{"compound": "cadmium orthostannate (Cd2SnO4)", "space_group": "C2/m", "method": "SevenNet-l3i5+D3(BJ) (machine-learned potential)", "mean atomic volume [A^3/atom]": 13.6, "experiment": "Cd2SnO4 (Pbam): volume 12.51 Å³/atom (diffraction)"}
{"compound": "V2WSi6", "space_group": "C222", "method": "DFT-PBEsol", "formation enthalpy [eV atom⁻¹]": -0.54}
{"compound": "TiV2SiC4", "space_group": "Pmm2", "method": "DFT-r2SCAN", "ρ [g cm⁻³]": 4.076, "⟨d_NN⟩ [Å]": 1.919, "lattice parameter along the a axis [Å]": 3.155, "unit-cell edge length b [Å]": 6.503, "cell length c [Å]": 4.486, "average nearest-neighbor distance around Si (CN = 4) [Å]": 1.892}
{"compound": "Sc3Zr", "space_group": "P-6m2", "method": "DFT-PBEsol", "density of states N(E) averaged over approximately E_F ± 0.2 eV [states/eV per atom]": 1.836, "mean magnitude of the group velocity on the Fermi surface [10⁵ m/s]": 2.058, "Drude plasma energy ħω_p averaged over directions [eV]": 3.583, "in-plane Drude plasma frequency [eV]": 3.237, "bare c-axis plasma frequency ω_p,c [eV]": 4.191, "orientationally averaged ρλ figure of merit [10⁻¹⁶ Ω m²]": 9.832}